Rb2Zn5Sb4 (Cmcm): theory against experiment

### Volume
| source | value | notes |
|---|---|---|
| r²SCAN | 26.76 Å³/atom | calculated |
| r2SCAN+rVV10 | 26.17 Å³/atom | calculated |
| HSE06 | 27.15 Å³/atom | calculated |
| experiment | 26.49 Å³/atom | 200 K, diffraction |